Computed values

Calculations on 5×10¹³ cm⁻³ Mg-doped InP with +0.6% lattice strain with VASP (r²SCAN) (remark: the next with an even envelope) yield an energy separation to the next level of 23.6 meV.
Calculations on LiN3Si2 (space group Cmc2_1) with hybrid DFT (HSE06) yield a computed band gap of 6.50 eV. Experiment gives it an optical gap of 6.4 eV (the energy of exciton creation, at an unstated temperature, by diffuse reflectance).
Calculations on the (10-10) surface of NbRh3 (space group P63/mmc) with DFT (PBE) yield a work function of 4.91 eV.
With DFT (r2SCAN), we obtain for HfO2: the (−111) surface of monoclinic HfO2 with 1 C, 2 F and 3 H added, structure 97c7a8 an E − E_initial of -1.83 eV.
With DFT (r2SCAN), we obtain for As2O3 (space group Pna21) a volume per atom of 16.9 Å3/atom. In the lab, As2O3 (P21/c) shows a volume of 16.56 Å³/atom (diffraction).
With DFT (r2SCAN), we obtain for KLiS (space group P4/nmm) an E_f of -1.43 eV per atom.
Calculations on Pt6In4B (space group R-3m) with DFT (r2SCAN) yield a volume per atom of 18.3 Å3/atom.
Calculations on Ba2LaN2 (space group R-3m) with r²SCAN+rVV10 yield a volume per atom of 27.2 Å3/atom.
Calculations on CdTe: CdTe with 1 In and 1 P added, and 1 Cd and 2 Te removed, in charge state −2, structure bced7d with our DFT code (PBEsol) yield an E − E_initial of 0.12 eV.
Calculations on AcCoO3 (space group Pm-3m) with r²SCAN+U yield a computed band gap of 0.00 eV.
Calculations on Ca2Ni3O8 (space group C2/m) with r²SCAN+U yield an E_f of -1.59 eV per atom.
Calculations on HF/trifluoroacetic acid at 240 °C and 1500 Pa with B3LYP-D3(BJ) saddle energies with OrbMol vibrations in Eyring rates (remark: the pressure is the additive's, beside 1,000 Pa of HF) yield a proportion of the nitride etch rate attributable to the co-reactant of 0.90, a log₁₀(nitride etch rate, nm/min) of -1.99 and a decimal logarithm of the selectivity in favour of nitride of 3.92.
Calculations on diamond (C), doped with 10^19 cm⁻³ B, grown at 1400 °C with VASP (PBEsol) yield a log10 of the hole concentration in cm⁻³ of 17.73 and a supersaturation in energy terms of -0.640 eV.
Calculations on Ca2GePd3 (space group R-3m) with r²SCAN+rVV10 yield a volume per atom of 18.4 Å3/atom.
With hybrid DFT (HSE06), we obtain for FLi4O4Ta (space group C2/m) a computed band gap of 4.52 eV.
With DFT (PBEsol), we obtain for cation-initiated AlInP2 on GaInAs2 under −1% strain an absolute value of the barrier strain of 2.48 %.
Calculations on AgLuTe2 (space group P3m1) with r²SCAN+rVV10 yield a computed band gap of 1.36 eV.
With hybrid DFT (HSE06), we obtain for rhombohedral perovskite AlBiO3 a computed band gap of 4.22 eV.
With DFT (PBE), we obtain for the (110) surface plane of MnV (space group P4/nmm) (NM calculation) a specific surface energy of 2.84 J/m².
With HSE06, with the vacuum from r²SCAN+rVV10, we obtain for the (100) surface plane of F5I (space group I4) (against: CdTe) a HSE06 ionization potential of 10.98 eV and an E_vac − E_C (HSE06) of 4.47 eV.
Calculations on LaN2Zr (space group I4_1/amd) with DFT (r2SCAN) yield a density of 7.13 g/cm³, a cohesive energy of 6.38 eV per atom and a total DOS at the Fermi energy of 0.271 per eV per atom.
With HSE06+D3, we obtain for ScSe2Tl (space group R-3m) a volume per atom of 24.7 Å3/atom.
Calculations on Ba3Ga2O5Br2 (space group I4/mmm) with r²SCAN+rVV10 yield a density of 6.10 g/cm³, an E_hull (compound itself excluded from the hull) of 78 meV per atom and a cohesive energy of 5.03 eV per atom.
Calculations on cation-initiated AlSb on In2PAs under +0.9% strain with our DFT code (LDA) (remark: positive if it keeps its carrier in the second material) yield a ΔE_v of -0.339 eV and an offset between the conduction band minima of 1.34 eV.